compound & symmetry & system & theory & result & experimental value \\
\hline
Ni₃PtN & Pm3̄m, cubic & - & r²SCAN & E_form 0.0 eV atom⁻¹ & - \\
TiW₄N₆ & C222₁, orthorhombic & - & r²SCAN & ρ_calc 12.46 g/cm^3; energy relative to competing phases 154 meV atom⁻¹; E_coh per atom 6.61 eV atom⁻¹ & - \\
Ca₆Ga₂As₂Se₅ & P6₃/mmc, hexagonal & v(Se)× & r2SCAN+rVV10 & net moment change per monovacancy (ΔM_vac) 0.00 μB & - \\
AlSi₂C₂N(010) surface & Pmn2₁, orthorhombic & - & the study of adsorption in HSE06+D4 (starting from r2SCAN's structures) & energy change on oxygen adsorption using the HSE06 hybrid functional with Grimme's D4 dispersion 1.80 eV; energy change on sulfur adsorption using the HSE06 hybrid functional with Grimme's D4 dispersion -0.56 eV; ΔE_O* − ΔE_S* at the HSE06-D4 level 2.35 eV & - \\
Hg₄Hf₅N₄ & R3̄m, rhombohedral & species: H2 & r²SCAN & negative of the reaction energy for H₂ uptake 1.43 eV per molecule; relative mass taken up as H₂ in the first step 0.06 % & - \\
ScZr₃C₃Br₂ & P2/m, monoclinic & - & PBEsol & shear modulus μ 30 GPa; tensile modulus 75 GPa & - \\
Cd2ZnTe2Se & Cmc21 & - & r2SCAN+rVV10 & theoretical bandgap energy 1.3 eV & - \\
Ni₁₆USi₇O₃₂ & P4̄3m, cubic & - & r2SCAN+U & V/N 10 Å^3/atom & - \\
Sc₆Ta₃C₈Br & P3̄m1, trigonal & - & r²SCAN & incompressibility 179 GPa & - \\
MgZnAs4 & P2221 & - & r²SCAN & E_form -0.3 eV atom⁻¹ & - \\
SnSiSe4 & I-4 & - & HSE06 & theoretical bandgap energy 2.6 eV & - \\
CdAl₂SiP₄ & I4̄, tetragonal & - & HSE06 & theoretical bandgap energy 2.1 eV & - \\
ThTe & I4₁md, tetragonal & - & r2SCAN+rVV10 & incompressibility 84 GPa & ThTe (Pm-3m): bulk modulus = 102 GPa (high-pressure X-ray diffraction) \\
CaYScO₄ & Pnma, orthorhombic & - & r²SCAN & ρ_calc 4.44 g/cm^3; energy relative to competing phases 35 meV atom⁻¹; E_coh per atom 6.73 eV atom⁻¹ & - \\
LuCuI4 & Pc & Te on I's site & the study of a defect (r2SCAN+rVV10, against HSE06's band edges) & defect formation energy (DFE) with E_F at the center of the band gap, under defect-favoring growth conditions 0.65 eV & - \\
Y₃Ir₁₂Si₈ & P6/mmm, hexagonal & - & a learned potential, on a structure that the potential relaxed and DFT didn't & mean atomic volume of the structure optimised with a machine-learned potential and not with DFT 16.56 Å^3/atom; energy of formation ΔE_f from a machine-learned interatomic potential at the geometry optimized with that potential rather than DFT -0.713 eV atom⁻¹; ΔE_MLIP vs. competing phases (MLIP-relaxed, not DFT-relaxed) 231 meV atom⁻¹ & - \\